Simulation summary

Q: What does r²SCAN+D3(BJ)+SOC give for the (001) surface of monoclinic Nb2Ta8Zr (C2/m, No. 12) (14.3 Å thick)?
A: The density of electronic states g(E) within roughly 0.2 eV on either side of the Fermi level is 1.191 states/eV per atom.

Q: What does DFT (PBEsol) give for Sb substituting for As in Al3BP3As (Pmm2) (1 in 4)?
A: The theoretical largest energy gap near the Fermi level is 0.236 eV and the theoretical electronic gap between occupied and empty levels is 0.236 eV.

Q: What does DFT (r2SCAN) give for a zinc-for-vanadium substitution in orthorhombic VInO4 (on 1 of 6 sublattice sites)?
A: The theoretical electronic gap between occupied and empty levels is 0.420 eV.

Q: What does DFT (PBEsol) give for the (10-10) surface of hexagonal Sn3Rh2IrSc3 (P-62m, No. 189) (19.2 Å thick)?
A: The workfunction is 4.10 eV.

Task: estimate the DFT (PBEsol) result for tetragonal InCdZnCuS4 (I-4, No. 82).
Answer: atomic volume 21.3 Å^3/atom

Task: estimate the DFT (PBEsol) result for the (0001) surface of rhombohedral Ga2Zn2Pt2Sc (R-3m, No. 166) (20.7 Å thick).
Answer: density of electronic states g(E) within roughly 0.2 eV on either side of the Fermi level 0.454 states/eV per atom

Task: estimate the vdW-DF3-opt1 result for Se (Pm-3m).
Answer: density of electronic states g(E) within roughly 0.2 eV on either side of the Fermi level 0.500 states/eV per atom and average band velocity magnitude at E_F 15.89 10⁵ m/s

Task: estimate the hybrid DFT (HSE06) result for Hf substituting for Eu in EuLaI4 (C2/c) (1 in 4) (remark: doubtful: it includes the strain energy of another functional's geometry).
Answer: substitution energy E_sub 4.98 eV

Task: estimate the r²SCAN+SOC result for the (100) surface of WTi3C4 (I4/mmm) (10.7 Å film) (remark: doubtful: it includes the strain energy of another functional's geometry).
Answer: specific surface energy 1.60 J/m²

Task: estimate the hybrid DFT (HSE06) result for the (110) surface of tetragonal PtRh4Ti5 (P4/mmm, No. 123) (8.2 Å thick) (remark: doubtful: it includes the strain energy of another functional's geometry).
Answer: specific surface energy 2.05 J/m²

Q: What does DFT (PBEsol) give for a neutral silicon-site vacancy in rhombohedral Ge6SiC (R3m, No. 160) (simulation box of 32 atoms)?
A: The density of electronic states g(E) within roughly 0.4 eV on either side of the Fermi level is 0.178 states/eV per atom.

Q: What does HISS give for the (110) surface of cubic Al2CuNi (Fm-3m, No. 225) (6.2 Å thick) (remark: doubtful: it includes the strain energy of another functional's geometry)?
A: The specific surface energy is 1.51 J/m².

Q: What does hybrid DFT (HSE06) give for a chlorine-for-iodine substitution in trigonal PbThI6 (P-31c, No. 163) (on 1 of 24 sublattice sites) (remark: doubtful: it includes the strain energy of another functional's geometry)?
A: The substitution energy E_sub is -0.88 eV.

Experiment gives WN (phase not stated) a work function of 5 eV.
Q: What does rMS-RPBEl give for the (110) surface of cubic WN (Pm-3m, No. 221) (12.5 Å thick)?
A: The workfunction is 3.44 eV.

Task: estimate the hybrid DFT (HSE06) result for orthorhombic ordered Mg0.75Cd0.125Zn0.125O (Cmmm, No. 65).
Answer: theoretical largest energy gap near the Fermi level 3.524 eV and theoretical electronic gap between occupied and empty levels 3.524 eV

Task: estimate the r²SCAN+rVV10 result for the (100) surface of tetragonal Cr7V (I4/mmm, No. 139) (10.0 Å thick).
Answer: density of electronic states g(E) within roughly 0.2 eV on either side of the Fermi level 0.792 states/eV per atom

Q: What does r²SCAN+D3(BJ)-ATM give for the (100) surface of orthorhombic Rh5Ge3 (Pbam, No. 55) (13.5 Å thick) (remark: doubtful: it includes the strain energy of another functional's geometry)?
A: The specific surface energy is 1.83 J/m².

Task: estimate the DFT (PBEsol) result for a neutral lanthanum-site vacancy (13-fold site) in trigonal In3La9O2 (P-3m1, No. 164) (simulation box of 28 atoms).
Answer: density of electronic states g(E) within roughly 0.4 eV on either side of the Fermi level 0.998 states/eV per atom

Q: What does DFT (PBEsol) give for a neutral oxygen-site vacancy (site 10 of 14) in α-Y2Si2O7 (pure-element reservoirs, 44-atom supercell)?
A: The E_form is 5.82 eV.

Q: What does DFT (PBEsol) give for a neutral In vacancy in Hf5In3 (P63/mcm) (32-atom cell)?
A: The density of electronic states g(E) within roughly 0.4 eV on either side of the Fermi level is 0.940 states/eV per atom.

Task: estimate the DFT (PBEsol) result for trigonal Sc2YS3 (P-3m1, No. 164).
Answer: formation enthalpy -2.06 eV/atom

Q: What does PET-OMAD-S (machine-learned potential) give for tetragonal Cu2K2Si3C (I4mm, No. 107)?
A: The atomic volume is 32.4 Å^3/atom.

Task: estimate the DFT (r2SCAN) result for the (100) surface of tetragonal PdMnYSi2 (I-4m2, No. 119) (8.0 Å thick).
Answer: average nearest-neighbor distance 2.497 Å, geometric slab thickness excluding atomic radii 6.484 Å and closest atom–atom distance 2.304 Å

Q: What does DFT (r2SCAN) give for the (100) surface of Li2SrSnSe4 (I-42m) (10.5 Å film)?
A: The EA is 4.12 eV.

Task: estimate the SevenNet-0 (machine-learned potential) result for a neutral In vacancy (site 3 of 7) in In7PAs4Sb2 (R3m) (42-atom cell, from the pure elements).
Answer: E_form 0.61 eV

In experiments on BaGe3 (I4/mmm), the band gap is 0 eV (a metal, no gap).
Q: What does HSEsol give for tetragonal BaGe3 (I4/mmm, No. 139)?
A: The theoretical band-gap energy is 0.00 eV.

Task: estimate the HSEsol result for the (101) surface of tetragonal Nb5Se4 (I4/m, No. 87) (6.4 Å thick).
Answer: density of electronic states g(E) within roughly 0.2 eV on either side of the Fermi level 0.333 states/eV per atom

Task: estimate the DFT (PBEsol) result for a palladium-for-nickel substitution in hexagonal NiTa (P6_3/mmc, No. 194) (on 1 of 18 sublattice sites).
Answer: density of electronic states g(E) within roughly 0.4 eV on either side of the Fermi level 1.082 states/eV per atom

Q: What does DFT (PBEsol) give for the (110) surface of brannerite-type Ti2UO6 (6.8 Å thick)?
A: The EA is 3.95 eV.

Q: What does rev-vdW-DF2 give for Nb3S4 (P63/m)?
A: The density of electronic states g(E) within roughly 0.4 eV on either side of the Fermi level is 0.445 states/eV per atom.

Q: What does DFT (PBEsol) give for an indium-for-nickel substitution in A15 NiV3 (on 1 of 8 sublattice sites)?
A: The density of electronic states g(E) within roughly 0.4 eV on either side of the Fermi level is 1.329 states/eV per atom.

Task: estimate the DFT (r2SCAN) result for a boron-for-sulfur substitution (next to 1 Ca and 3 Mo) in Chevrel phase Mo6CaS8 (on 1 of 16 sublattice sites).
Answer: a-axis lattice constant 9.307 Å, c 11.23 Å, mean dopant–neighbour distance over the 4 closest atoms 2.303 Å and volumetric strain based on volume per atom 0.078 %